DFT results

## rhombohedral ordered Sc0.5In0.5N [R3m], -0.8% biaxial strain parallel to (0001)
r2SCAN results
calculated bandgap energy: 1.69 eV

## delafossite CuGaO2 [R-3m]
GW (G0W0 from PBE) results
calculated bandgap energy: 2.13 eV
measured: band gap 2.55 eV (powder, optical absorption)